Calculated properties

At the LDA level, CuIrNi2Al4 (space group Pmm2, No. 25) shows a density of states within about 0.2 eV of the Fermi level of 0.289 states/eV per atom.

At the PET-OMat-S (machine-learned potential) level, Co3P2O8 (space group Cmce, No. 64) shows a bulk modulus of 134 GPa. Experimentally, Co3P2O8 (farringtonite-type monoclinic, P21/c) has a bulk modulus of 75 GPa (300 K, high-pressure powder XRD).

At the r2SCAN+rVV10 level, ordered ZnPb2I5.5Br0.5 (space group Pm, No. 6) shows a volume of 40.2 Å³/atom.

At the rMS-RPBEl level, V6ON5 (space group I4/mmm, No. 139) (constrained to the Nb6ON5 lattice) shows a density of states within about 0.4 eV of the Fermi level of 0.660 states/eV per atom, a spin polarisation near the Fermi level of 9.16 % and a largest spin moment on one atom of 1.333 μB.

According to MACE-MPA-0 (machine-learned potential), CsVCl3 (space group P6_3/mmc, No. 194) has a formation energy of -1.65 eV/atom.

According to optB88-vdW, NaSbO3 (space group Cmcm, No. 63) (uniaxial strain ∥ [010]: +1%) has a theoretical band gap of 1.04 eV. Experimentally, unstrained NaSbO3 (ilmenite, R-3) has a band gap of 3.6 eV.

At the r2SCAN level, FeCo4Pt6Rh (space group Pmm2, No. 25) shows a magnetic moment of 1.21 μB/atom.

According to r2SCAN, Ta4MgC2As (space group P-6m2, No. 187) has a formation energy of -0.51 eV/atom.